## orthorhombic CsIrO$_4$ (space group #46)
r2SCAN+rVV10 results
maximum spin polarization of the current over all directions: 0.0 %
max. AM spin splitting: 0.00 eV
avg. altermagnetic splitting ΔE$_{avg}$: 0.000 eV
altermagnetic (AM) stabilisation energy ΔE = min(E$_{non}$-AM) − min(E$_{AM}$): -2.4 meV per magnetic atom

## tetragonal CsNaIBr (space group #129)
DFT-HSE06 results
computed band gap: 4.77 eV

## tetragonal Hf$_2$Ir$_2$Au (space group #127)
DFT-PBE results
density ρ: 16.96 g/cm³
energy relative to competing phases: 69 meV per atom
energy of cohesion: 6.84 eV per atom
density of states at the Fermi level: 0.59 per eV per atom

## GdCd3 (space group P63/mmc)
DFT-r2SCAN results
shear elastic modulus: 17.5 GPa
elastic modulus: 48 GPa

## trigonal EuZn$_2$Sb$_2$ (space group #164)
DFT-r2SCAN results
density ρ: 6.63 g/cm³
energy relative to competing phases: -31 meV per atom
energy of cohesion: 2.64 eV per atom
density of states at the Fermi level: 0.11 per eV per atom

## tetragonal EuSiF$_6$ (space group #132)
r2SCAN+rVV10 results
V/N: 12.4 Å³/atom

## tetragonal TlBiO$_2$ (space group #99)
rev-vdW-DF2 results
energy relative to competing phases: 52 meV per atom

## tetragonal Sr$_2$CrOsO$_6$ (space group #127)
r2SCAN+U results
highest magnetic moment on any atom: 2.27 μ_B
μ$_{0M}$: 0.00 T
magnitude of the spin polarisation P at the Fermi energy: 0.0 %
min(E$_{non}$-FM) − E$_{FM}$: -178 meV per magnetic atom
measured: Sr2CrOsO6 (R-3): ordered moment 2.03 μB (for Cr, give or take 0.3, at 2 K, by neutron diffraction, on a powder); Sr2CrOsO6 (R-3): saturation moment per atom 0.022 μB (polycrystal, 4.5 K, vibrating-sample magnetometry up to 35 T)